Crystal & Space group & Case & Theory & Remark & Result & experiment \\
\hline
silver nitrite & Imm2 & uniaxial [100] strain of +2.4% & DFT-LDA & - & volume 12.3 Å^3/atom & unstrained AgNO2 (Imm2): volume 14.10 Å³/atom (diffraction) \\
Si4C3Ge & Amm2 & +2.4% uniaxial strain along [010], other dimensions held & SevenNet-0 (machine-learned potential) & - & E(ε) − E(0) 5.691 meV atom⁻¹; axial stress under uniaxial loading (tensile positive) 5.895 GPa & - \\
SrMg & Pm$\bar{3}$m & - & DFT (PBEsol) & without LO-TO splitting & top zone-centre optical mode 171 cm-1 & - \\
ordered CuIn$_{0.5}$Al$_{0.5}$S$_2$ & P$\bar{3}$m1 & - & DFT (PBE) & without LO-TO splitting & top zone-centre optical mode 438 cm-1 & - \\
Hf2ZrTi2S10 & - & sheet, -1% uniaxial strain in its plane, at right angles to a shortest lattice vector & DFT (PBEsol) & - & hole effective mass (harmonic mean over directions) 0.187 m0; E(ε) − E(0) 1.060 meV atom⁻¹; in-plane uniaxial stress (+ tensile, − compressive) -0.809 N/m & - \\
NbHfP & Pnma & - & DFT (PBE) & - & E$_f$ -0.83 eV per atom & - \\
sodium germanate & Cmc2$_1$ & - & DFT (PBEsol) & - & total (electronic + ionic) dielectric constant 6.1 & - \\
NbSn$_2$S$_3$Se$_3$ & P3m1 & under 0.5 GPa pressure & DFT (PBEsol) & - & DOS within ~0.2 eV of E$_F$ 0.264 states/eV per atom & - \\
ordered GaP$_{0.375}$As$_{0.25}$Sb$_{0.375}$ & P3m1 & - & PET-MAD-S 1.6 (machine-learned potential) & - & lowest Γ-point phonon frequency excluding acoustic modes (imaginary reported as negative) 27.75 cm-1 & - \\
RuRhCo$_2$ & Cmmm & - & DFT (PBEsol) & - & computed energy band gap 0.00 eV & - \\
MoW3S8 & - & sheet & DFT (PBEsol) & - & hole effective mass (harmonic mean over directions) 0.447 m0 & - \\
CaMoO2S & P4/mmm & - & MACE-MPA-0 (machine-learned potential) & - & volume 16.7 Å^3/atom & - \\
Sc$_2$OSeTe & R3m & - & DFT (PBEsol) & - & DOS within ~0.4 eV of E$_F$ 0.162 states/eV per atom & - \\
ordered K$_{0.5}$Na$_{0.5}$NbO$_3$ & R3 & - & SevenNet-0 (machine-learned potential) & - & volume 14.7 Å^3/atom & - \\
SnWO$_5$ & Amm2 & ε$_{biax}$ = -1% in the (010) plane & DFT (PBEsol) & - & E(ε) − E(0) 3.698 meV atom⁻¹; mean in-plane stress σ$_∥$ (positive = tensile) -4.315 GPa & - \\
tungsten dioxide & - & freestanding sheet & hybrid DFT (HSE06) & - & IP 6.93 eV & - \\
cadmium metastannate & Pnma & uniaxial [010] strain of +2.25% & mBJ & - & electron effective mass 0.28 m0 & - \\
TaSiC$_2$ & P6$_3$mc & - & DFT (PBEsol) & - & mass per unit volume 7.915 g cm⁻³; mean distance to the closest neighbouring atom 1.959 angstrom; unit-cell parameter a 3.206 angstrom; length of lattice vector c 10.99 angstrom; avg. NN distance at the Ta site (4 neighbors) 2.074 angstrom & - \\
VW$_4$GeSi$_9$ & I4mm & - & vdW-DF-cx & doubtful: it includes the strain energy of another functional's geometry & E$_f$ -0.34 eV per atom & - \\
ScNbP$_2$Br$_2$ & Pm & - & vdW-DF-C09 & - & volume 22.8 Å^3/atom & - \\
In4N3As & Pmm2 & - & DFT (r2SCAN) & doubtful: it includes the strain energy of another functional's geometry & E$_f$ -0.02 eV per atom & - \\
TiMoS$_4$ & P$\bar{6}$m2 & - & r²SCAN+D3(BJ) & - & mass per unit volume 4.079 g cm⁻³; mean distance to the closest neighbouring atom 2.413 angstrom; unit-cell parameter a 3.243 angstrom; length of lattice vector c 12.16 angstrom; avg. NN distance at the Ti site (6 neighbors) 2.408 angstrom & - \\
GaInAl2N4 & P4/mmm & at 8 GPa & AM05 & doubtful & hole effective mass (harmonic mean over directions) 0.429 m0 & - \\
Cu$_3$Se$_2$ & P4mm & - & DFT (PBEsol) & - & volume 16.2 Å^3/atom & Cu3Se2 (P-421m): volume 17.56 Å³/atom (diffraction) \\